Calculated properties

DFT (r2SCAN) gives SnYAsP (P4/nmm) a formation energy of -0.89 eV per atom.
HSEsol gives Al2MgSe4 (P-3m1) a formation energy of -1.10 eV per atom.
When CdAu (Pm-3m) is measured, the formation enthalpy is -37.8 kJ/mol. DFT (r2SCAN) predicts that CdAu (P31m) has a formation energy of -0.21 eV per atom.
hybrid DFT (HSE06) predicts that Cu2SiS3 (Cmc2_1) has a formation energy of -0.58 eV per atom.
DFT (PBE) predicts that Ba2PdTe2 (Ibam) has a formation energy of -1.36 eV per atom.
r²SCAN+rVV10 predicts that CdAl2HfS6 (P-3m1) has a formation energy of -1.28 eV per atom.
Experimentally, SiC (R3m) has a formation enthalpy of -65.6 kJ/mol (15R, 298 K). DFT (PBE) gives 15R-SiC (R3m) a formation energy of -0.06 eV per atom.
Experiment gives KAlSi3O8 (orthoclase, C2/m) a formation enthalpy of -3959.7 kJ/mol. r²SCAN0 gives KAlSi3O8 (C2) a formation energy of -3.11 eV per atom.
DFT (r2SCAN) gives RuThLu (Pnma) a formation energy of -0.44 eV per atom.
HSEsol gives Cs2KI3 (C2/m) a formation energy of -1.66 eV per atom.
DFT (r2SCAN) predicts that Ni2KTe3 (R-3m) has a formation energy of -0.45 eV per atom.
r²SCAN+rVV10 predicts that PbFCl-type EuBrF (P4/nmm) has a formation energy of -3.32 eV per atom.
DFT (r2SCAN) gives ZnMnSb (R3m) a formation energy of -0.05 eV per atom.
DFT (r2SCAN) gives Ti2ThN4 (Cmmm) a formation energy of -1.60 eV per atom.
r²SCAN+rVV10 gives Cs2HgPb (Cmcm) a formation energy of -0.33 eV per atom.
DFT (PBE) predicts that PtCdF6 (R-3) has a formation energy of -1.69 eV per atom.
r²SCAN+U+rVV10 gives Mn2K3Br7 (P6_3) a formation energy of -1.61 eV per atom.
r²SCAN+D4 predicts that C6O2Cl6 (C2/m) has a formation energy of -0.22 eV per atom.
r²SCAN+rVV10 gives CrOF (P4_12_12) a formation energy of -2.66 eV per atom.
Measurements on TaSi2 (P6222) find a formation enthalpy of -27.9 kcal/mol (298 K). r²SCAN+rVV10 gives TaSi2 (Cmcm) a formation energy of -0.27 eV per atom.
DFT (PBE) predicts that LuRb3Cl6 (P2_1/c) has a formation energy of -2.17 eV per atom.
r²SCAN+D4 predicts that GaAuCl5 (C2) has a formation energy of -0.93 eV per atom.
DFT (r2SCAN) gives MoV2TiC4 (P3m1) a formation energy of -0.53 eV per atom.
DFT (PBE) gives InRhMg (Pmmm) a formation energy of -0.42 eV per atom.